Within AM05, AuZnGe [F-43m] is found to have a bulk modulus B of 99 GPa.
Within PET-OMAD-S (machine-learned potential), TaWSi2C4 [P3m1] is found to have a volume of 11.9 Å³/atom.
Within PBEsol+SOC, MnFe2Al3 [P4/mmm] (at 12 GPa) is found to have a D(E) averaged from about 0.2 eV below to about 0.2 eV above EF of 0.935 states/eV per atom, a largest local magnetic moment (spin contribution) of 1.993 μ_B and a largest absolute orbital contribution to an atom's magnetic moment of 0.042 μ_B.
Fr2BaSrF6 [Fm-3m] ((111) plane strained biaxially by -2%) was studied in GGA-PBEsol (remark: doubtful: the cell may not be fully relaxed), where its volume equals 23.1 Å³/atom.
Nb3C [Immm] was studied in GGA-PBEsol, where its lowest zone-center optical phonon frequency (negative if imaginary) equals 148.2 1/cm.
antiperovskite Ti3InN was studied in SCAN, where its volume equals 14.6 Å³/atom.
Within DFT-LDA, Ti2SSeTe2 [P3m1] ((0001) plane strained biaxially by -1.2%) is found to have a volume of 21.8 Å³/atom.
Nb2Os [P-3m1] was studied in SCAN+rVV10, where its volume equals 16.2 Å³/atom.
MgCu2SiS4 [Pmn2_1] was studied in r²SCAN, where its lattice constant a equals 7.543 Å, its lattice constant b equals 6.406 Å, its lattice constant c equals 6.170 Å, its density equals 3.428 g/cm^3, its mean distance to the closest neighbouring atom equals 2.215 Å and its shortest S–neighbor distance in the first coordination shell equals 2.142 Å. Measurements on it find a = 7.563, b = 6.448, c = 6.179 Å (single crystal, single-crystal X-ray diffraction, on the paper's own axes) and a density of 3.392 g/cm³ (orthorhombic, from X-ray cell).
Within WC, NiAg2Zn3 [P4/mmm] is found to have a D(E) averaged from about 0.2 eV below to about 0.2 eV above EF of 0.379 states/eV per atom.
Within HSE, CaSc2PdPt [Cmcm] is found to have a D(E) averaged from about 0.2 eV below to about 0.2 eV above EF of 0.559 states/eV per atom.
Within DFT-LDA, TaVMoRu [F-43m] (remark: doubtful) is found to have an average vF of 3.059 10⁵ m/s.
Within PBEsol+D3, CaMgAu2Si [I-4m2] is found to have a volume of 19.8 Å³/atom.
InGa3Al2P6 [Pmm2] was studied in PET-OMAD-S (machine-learned potential), where its Hill shear modulus equals 40.05 GPa, its VRH-averaged elastic modulus E equals 102.5 GPa, its isotropic Poisson ratio (VRH) equals 0.279, its hardness (Vickers, empirical estimate) equals 6.047 GPa, its polycrystalline P-wave velocity equals 5.938 km s⁻¹ and its transverse acoustic velocity vT in polycrystalline form equals 3.287 km s⁻¹.
Ga2AlB3N2P4 [Cm] (+1.5% (001) biaxial strain, out-of-plane dimension fixed) was studied in r²SCAN, where its total energy per atom referenced to zero strain equals 6.268 meV per atom and its average in-plane stress (σxx + σyy)/2 (tensile > 0) equals 4.924 GPa.
HfTaAl2 [Cmmm] was studied in SevenNet-0 (machine-learned potential) (remark: doubtful: it relaxed to a cell whose proportions differ from the given one's by over 8%), where its volume equals 17.6 Å³/atom.